Computed values

NaLi2BiBr6 [R-3, rhombohedral] / PBEsol (remark: without LO-TO splitting) / highest zone-center phonon frequency: 262 cm-1
Zr2CO [R-3m, rhombohedral] / PBEsol (remark: without LO-TO splitting) / highest zone-center phonon frequency: 641 cm-1
InS [Pnnm, orthorhombic], +0.5% biaxial strain in the (100) plane / PBEsol (remark: without LO-TO splitting) / highest zone-center phonon frequency: 315 cm-1; vs experimental value: unstrained InS (Pnnm): highest zone-centre phonon = 317.6 cm⁻¹ (single crystal, 300 K, Raman scattering)
Hf2NiSn3 [R-3m, rhombohedral], on the lattice of Hf2NiAl3 / PBEsol (remark: without LO-TO splitting) / highest zone-center phonon frequency: 401 cm-1
Pb2HgSn2S5 [R-3m, rhombohedral] / LDA (remark: without LO-TO splitting) / highest zone-center phonon frequency: 237 cm-1
ordered Sn0.25Si0.75 [Pmmn, orthorhombic], -1.5% biaxial strain in the (010) plane / LDA (remark: without LO-TO splitting) / highest zone-center phonon frequency: 499 cm-1
Ca4Fe [Pm-3m, cubic] / HISS (remark: doubtful: the run may have ended in a false, metastable or unconverged electronic or spin state; without LO-TO splitting) / highest zone-center phonon frequency: 229 cm-1
In6AsSb5 [Pmm2, orthorhombic] / PET-MAD-S 1.6 (machine-learned potential) (remark: without LO-TO splitting) / highest zone-center phonon frequency: 205 cm-1
Hf2N [P-3m1, trigonal] / HSE06 (remark: without LO-TO splitting) / highest zone-center phonon frequency: 513 cm-1
LaCuP2 [I-4m2, tetragonal] / PBEsol (remark: without LO-TO splitting) / highest zone-center phonon frequency: 427 cm-1
Ag2ZnSiS4 [Pc], -2% uniaxial strain along [001] / HSE06 (remark: without LO-TO splitting) / highest zone-center phonon frequency: 531 cm-1
IrN2 [P21/c], +2.4% biaxial strain in the (010) plane / HSE06 (remark: without LO-TO splitting) / highest zone-center phonon frequency: 909 cm-1
In2S3 [C2/m], on the lattice of Sn2S3 / rVV10 (remark: doubtful: it relaxed to a cell whose proportions differ from the given one's by over 8%; without LO-TO splitting) / highest zone-center phonon frequency: 262 cm-1; vs experimental value: unstrained In2S3 (tetragonal defect spinel, I41/amd): highest zone-centre phonon = 367 cm⁻¹ (Raman scattering)
SrAl2PtPb [I4mm] / MACE-MPA-0 (machine-learned potential) (remark: without LO-TO splitting) / highest zone-center phonon frequency: 277 cm-1
Pt3Cu2 [R-3m, rhombohedral], at 4 GPa / PET-OMat-S (machine-learned potential) (remark: without LO-TO splitting) / highest zone-center phonon frequency: 244 cm-1
ordered In0.2Al0.8P [R3m, rhombohedral] / PET-OMAD-S (machine-learned potential) (remark: without LO-TO splitting) / highest zone-center phonon frequency: 462 cm-1
B2AsSb [P-4m2, tetragonal] / PBEsol (remark: without LO-TO splitting) / highest zone-center phonon frequency: 674 cm-1
HgSbOSe [C2, monoclinic] / PBEsol (remark: without LO-TO splitting) / highest zone-center phonon frequency: 484 cm-1
Li2MgSiSe4 [I-4, tetragonal] / HSE06 (remark: without LO-TO splitting) / highest zone-center phonon frequency: 425 cm-1
KMg4P3 [P4/mmm, tetragonal] / r2SCAN (remark: without LO-TO splitting) / highest zone-center phonon frequency: 369 cm-1
ordered Mg0.2Zn0.8S [R3m, rhombohedral] / PBEsol (remark: without LO-TO splitting) / highest zone-center phonon frequency: 397 cm-1
HfZnAl2 [I4/mmm, tetragonal] / PBEsol (remark: without LO-TO splitting) / highest zone-center phonon frequency: 291 cm-1
V2W3CN4 [P3m1, trigonal] / PBEsol (remark: without LO-TO splitting) / highest zone-center phonon frequency: 721 cm-1
LuVS4 [C2/c], on the lattice of LuNbS4 / PBEsol (remark: without LO-TO splitting) / highest zone-center phonon frequency: 397 cm-1
BeZnS2 [P-4m2] / PET-OMat-S (machine-learned potential) (remark: without LO-TO splitting) / highest zone-center phonon frequency: 551 cm-1
SnPtS3Se [C2/m, monoclinic] / PBEsol (remark: without LO-TO splitting) / highest zone-center phonon frequency: 328 cm-1
BaY2ZnSe5 [I4/mcm, tetragonal], on the lattice of BaLa2ZnSe5 / PBEsol (remark: without LO-TO splitting) / highest zone-center phonon frequency: 252 cm-1
rock salt InAs, -4.5% uniaxial strain along [110], other dimensions held / r2SCAN (remark: without LO-TO splitting) / highest zone-center phonon frequency: 150 cm-1; vs experimental value: unstrained InAs (F-43m): highest zone-centre phonon = 221.8 cm⁻¹ (polycrystal, 295 K, micro-Raman)
Tl2HgSiSe4 [I-42m, tetragonal] / HSE06 (remark: without LO-TO splitting) / highest zone-center phonon frequency: 408 cm-1
Nb2W3C2N3 [P3m1, trigonal] / PET-OMAD-S (machine-learned potential) (remark: without LO-TO splitting) / highest zone-center phonon frequency: 708 cm-1
Ge3N4 [P31c, trigonal], +3.6% biaxial strain in the (11-20) plane, other dimensions held / PBEsol (remark: without LO-TO splitting) / highest zone-center phonon frequency: 805 cm-1; vs experimental value: unstrained Ge3N4 (Fd-3m): highest zone-centre phonon = 856 cm⁻¹ (powder, Raman spectroscopy)
ordered PbGeP0.5As1.5 [C2, monoclinic] / PBEsol (remark: without LO-TO splitting) / highest zone-center phonon frequency: 358 cm-1